[PET-OMat-S (machine-learned potential)] C15 HfZn2 (Fd-3m), +0.8% (001) biaxial strain: E(ε) − E(0) = 1.324 meV/atom, mean in-plane stress (negative in compression) = 1.587 GPa
[GW (G0W0 from PBE)] Cd2SSe (P3m1): calculated electronic band gap = 1.52 eV
[HSE06] cubic BAs (F-43m), -1.2% (111) biaxial strain: calculated electronic band gap = 1.83 eV; vs lab value: unstrained BAs (cubic (zinc blende), F-43m): band gap 1.82 eV (single crystal, 300 K, UV-visible absorption)
[LDA] HfSiC2 (P3m1): calculated E_g^dir = 1.245 eV
[MACE-MPA-0 (machine-learned potential)] zinc-blende CdS (F-43m): cell volume per atom = 26.3 Å³/atom; vs lab value: volume 24.81 Å³/atom (diffraction)
[PBEsol] L12 Pd3Pt (Pm-3m): G_H = 58.54 GPa, Young's modulus E in the Hill approximation = 161.7 GPa, highest zone-center phonon frequency of the computed cell = 223.5 cm^-1, alloy formation energy referenced to the Fm-3m phases of palladium and platinum = -22.41 meV/atom, polycrystalline Poisson's ratio ν (Hill average) = 0.381, v_L (polycrystal) = 4.571 km/s
[r2SCAN] InAlN2 (indium aluminum nitride) (R3m), +1.6% (0001) biaxial strain: CBM effective mass = 0.16 mₑ
[PBE] TiRu intermetallic (Pm-3m), same cell size and shape as ZrRu: density of electronic states g(E) within roughly 0.2 eV on either side of the Fermi level = 0.291 states/eV per atom, average Fermi velocity = 5.055 10⁵ m/s